DFT results

According to r2SCAN+rVV10, In3Hg2Ag3Te8 [#81] (at 300 K) has an a-axis phonon thermal conductivity κph of 0.73 W/m-K, a κL along b of 0.73 W/m-K and a lattice part of the thermal conductivity along c of 0.57 W/m-K.
At the r2SCAN level, UCd2O5 [#15] (at 300 K) shows a κ_lat of 1.4 W/m-K, a lattice thermal conductivity κl in the absence of isotopic disorder of 1.4 W/m-K, a phonon thermal conductivity for a grain size of 100 nm of 1.3 W/m-K, a lattice thermal diffusivity of 0.61 mm²/s, a CV/V of 2.36 MJ/(m³ K) and a Cv-weighted anharmonic phonon linewidth as % of frequency of 5.4.
According to r2SCAN, Cu2CdSnSeS3 [Cm] (at 300 K) has an a-axis phonon thermal conductivity κph of 5.9 W/m-K, a κL along b of 5.2 W/m-K and a lattice part of the thermal conductivity along c of 5.2 W/m-K.
According to r2SCAN, CuVP2O8 [#11] (at 600 K) has a κ_lat of 3.3 W/m-K, a lattice thermal conductivity κl in the absence of isotopic disorder of 3.3 W/m-K, a phonon thermal conductivity for a grain size of 100 nm of 2.7 W/m-K, a lattice thermal diffusivity of 1.0 mm²/s, a CV/V of 3.19 MJ/(m³ K) and a Cv-weighted anharmonic phonon linewidth as % of frequency of 3.8.
According to r2SCAN, BaSiO3 [C2/c] (at 600 K) has a κ_lat of 1.4 W/m-K, a lattice thermal conductivity κl in the absence of isotopic disorder of 1.4 W/m-K, a phonon thermal conductivity for a grain size of 100 nm of 1.2 W/m-K, a lattice thermal diffusivity of 0.67 mm²/s, a CV/V of 2.15 MJ/(m³ K) and a Cv-weighted anharmonic phonon linewidth as % of frequency of 4.5.
At the r2SCAN+rVV10 level, ordered KTe0.5S1.5 [#14] (at 300 K) shows an a-axis phonon thermal conductivity κph of 1.1 W/m-K, a κL along b of 0.59 W/m-K and a lattice part of the thermal conductivity along c of 0.84 W/m-K.
At the r2SCAN+rVV10 level, GdRbSe2 [#166] (at 300 K) shows an a-axis phonon thermal conductivity κph of 4.0 W/m-K, a κL along b of 4.0 W/m-K and a lattice part of the thermal conductivity along c of 2.2 W/m-K.
At the r2SCAN+U+rVV10 level, RhCrBr6 [#5] (at 600 K) shows an a-axis phonon thermal conductivity κph of 2.8 W/m-K, a κL along b of 2.7 W/m-K and a lattice part of the thermal conductivity along c of 0.70 W/m-K.
At the r2SCAN level, RhYTeO6 [#163] (at 600 K) shows a κ_lat of 6.5 W/m-K, a lattice thermal conductivity κl in the absence of isotopic disorder of 6.5 W/m-K, a phonon thermal conductivity for a grain size of 100 nm of 4.7 W/m-K, a lattice thermal diffusivity of 2.1 mm²/s, a CV/V of 3.03 MJ/(m³ K) and a Cv-weighted anharmonic phonon linewidth as % of frequency of 1.6.
At the r2SCAN level, CuInSiS4 [I-4] (at 600 K) shows a κ_lat of 3.3 W/m-K, a lattice thermal conductivity κl in the absence of isotopic disorder of 3.4 W/m-K, a phonon thermal conductivity for a grain size of 100 nm of 1.9 W/m-K, a lattice thermal diffusivity of 1.8 mm²/s, a CV/V of 1.83 MJ/(m³ K) and a Cv-weighted anharmonic phonon linewidth as % of frequency of 6.4.
At the r2SCAN level, Gd2GeO5 [#14] (at 600 K) shows an a-axis phonon thermal conductivity κph of 1.2 W/m-K, a κL along b of 1.5 W/m-K and a lattice part of the thermal conductivity along c of 1.5 W/m-K.
According to r2SCAN, Cu2Mg2Ca3As4 [#164] (at 300 K) has an a-axis phonon thermal conductivity κph of 4.8 W/m-K, a κL along b of 4.8 W/m-K and a lattice part of the thermal conductivity along c of 2.4 W/m-K.
According to r2SCAN+rVV10, BiCa2F [#14] (at 300 K) has a κ_lat of 1.6 W/m-K, a lattice thermal conductivity κl in the absence of isotopic disorder of 1.6 W/m-K, a phonon thermal conductivity for a grain size of 100 nm of 1.1 W/m-K, a lattice thermal diffusivity of 1.1 mm²/s, a CV/V of 1.49 MJ/(m³ K) and a Cv-weighted anharmonic phonon linewidth as % of frequency of 3.5.
At the r2SCAN+rVV10 level, AlInSrTe4 [#125] (at 300 K) shows a κ_lat of 1.8 W/m-K, a lattice thermal conductivity κl in the absence of isotopic disorder of 1.8 W/m-K, a phonon thermal conductivity for a grain size of 100 nm of 1.2 W/m-K, a lattice thermal diffusivity of 1.6 mm²/s, a CV/V of 1.14 MJ/(m³ K) and a Cv-weighted anharmonic phonon linewidth as % of frequency of 1.5.
According to r2SCAN, marcasite FeTe2 [Pnnm] (at 300 K) has a κ_lat of 18 W/m-K, a lattice thermal conductivity κl in the absence of isotopic disorder of 20 W/m-K, a phonon thermal conductivity for a grain size of 100 nm of 9.9 W/m-K, a lattice thermal diffusivity of 10 mm²/s, a CV/V of 1.83 MJ/(m³ K) and a Cv-weighted anharmonic phonon linewidth as % of frequency of 0.43. In experiments on FeTe2 (Pnnm), the thermal conductivity is 3.36 W/(m K) (polycrystal, 300 K, measured total).
At the r2SCAN level, Zr3O3N2 [#8] (at 300 K) shows a κ_lat of 13 W/m-K, a lattice thermal conductivity κl in the absence of isotopic disorder of 14 W/m-K, a phonon thermal conductivity for a grain size of 100 nm of 7.2 W/m-K, a lattice thermal diffusivity of 6.2 mm²/s, a CV/V of 2.18 MJ/(m³ K) and a Cv-weighted anharmonic phonon linewidth as % of frequency of 1.7.